DFT results

Within HSE06@PBE, Rb2Se3 in Cc (on the lattice of K2Se3) is found to have a calculated smallest direct gap of 1.356 eV.
Ga4Se3Te3 in Pm was studied in DFT-HSE06, where its calculated smallest direct gap equals 0.665 eV.
rhombohedral NbKO3 in R3m (uniaxially strained by -2% along [11-20]) was studied in HSE06@PBE, where its calculated smallest direct gap equals 4.529 eV.
Ti2CaBaO6 in P4/mmm (+1.6% uniaxial deformation along [110], cell otherwise fixed) was studied in DFT-PBE, where its calculated smallest direct gap equals 1.979 eV.
Within DFT (LDA), Ga4SeS3 in P3m1 (uniaxially strained by +2.4% along [1-100]) is found to have a calculated smallest direct gap of 0.933 eV.
Within DFT-HSE06, TiCaO2S in P3m1 is found to have a calculated smallest direct gap of 3.018 eV.
GaInO3 in R3c was studied in HSEsol, where its calculated smallest direct gap equals 3.362 eV. Experiment gives GaInO3 (β-Ga2O3 type, C2/m) a band gap of 3.3 eV (approximate).
Within DFT-PBEsol, TiO2(B) in C2/m is found to have a calculated smallest direct gap of 2.959 eV. Experimentally, TiO2 (anatase, I41/amd) has a smallest direct gap of 3.5 eV.
Within DFT (LDA), cubic PbCsBr3 in Pm-3m (ε_biax = -1.5% in the (111) plane) is found to have a calculated smallest direct gap of 1.436 eV.
Within r2SCAN+D3(BJ), InTe in C2/m (using the InSe cell parameters) (remark: doubtful: the gap is so narrow that the bands may be crossed or inverted) is found to have a calculated smallest direct gap of 0.655 eV. As measured, unstrained InTe (tetragonal TlSe-type, I4/mcm) has a band gap of 0.4 eV (77 K, scanning tunnelling spectroscopy).
AlGaIn3P5 in Imm2 (under +3.6% shear between [100] and [010]) was studied in DFT-PBEsol, where its calculated smallest direct gap equals 1.003 eV.
Within HSEsol, AlGaN2 in P3m1 is found to have a calculated smallest direct gap of 3.969 eV.
Within DFT-PBEsol, AlIn2As3 in Imm2 (using the In2AlP3 cell parameters) is found to have a calculated smallest direct gap of 0.914 eV.
GeNb2O6 in R3 was studied in DFT-PBEsol, where its calculated smallest direct gap equals 2.008 eV.
In2Cu3ScO6 in C2/m (ε_biax = -1.2% in the (001) plane) was studied in DFT-PBEsol, where its calculated smallest direct gap equals 1.257 eV.
Within MS2, Ti2SrBaO6 in P4/mmm (using the BaSrHf2O6 cell parameters) is found to have a calculated smallest direct gap of 2.045 eV. In the lab, Ti2SrBaO6 (alloy, Pm-3m) shows a smallest direct gap of 3.96 eV (film, optical transmittance).
Within PW91, Li2AgF3 in Immm (pressure: 4.5 GPa) is found to have a calculated smallest direct gap of 2.554 eV.
Within PBE+U, double perovskite Cs2CuBiCl6 in Fm-3m is found to have a calculated smallest direct gap of 2.560 eV.
ZrSiC2 in P63mc was studied in PW91, where its calculated smallest direct gap equals 0.698 eV.
Zn2SeS in P-4m2 (+2% biaxial strain in (001), no Poisson relaxation) was studied in DFT-PBEsol, where its calculated smallest direct gap equals 1.414 eV.
A 2D form of SnTiHf2S8 was studied in WC, where its calculated smallest direct gap equals 0.635 eV.
Janus SnSSe (ε_biax = +1.2% in the (0001) plane) was studied in PBEsol+D3(BJ), where its calculated smallest direct gap equals 0.715 eV.
Within DFT-PBE, SnSiO4 in P21 is found to have a calculated smallest direct gap of 2.825 eV.
ZrCs2Br3I3 in R3m (ε_biax = +1% in the (0001) plane) was studied in HSE06@PBE, where its calculated smallest direct gap equals 3.327 eV.